Simulation summary

BiSbI6, sheet, -0.8% biaxial strain in its plane by GGA-PBEsol => average nearest-neighbor distance ⟨d$_{NN}$⟩ 3.019 Å, vertical height h between the lowest and highest atoms 3.588 Å, shortest I nearest-neighbour distance 3.012 Å, maximum distance from I to its first-shell neighbors 3.070 Å
monoclinic Nb$_{2}$O$_{5}$ [P2/m] by GGA-PBEsol => calculated direct band gap 2.509 eV; vs measured: Nb2O5 (orthorhombic T-phase, Pbam): band gap 3.42 eV (powder, UV-vis spectroscopy)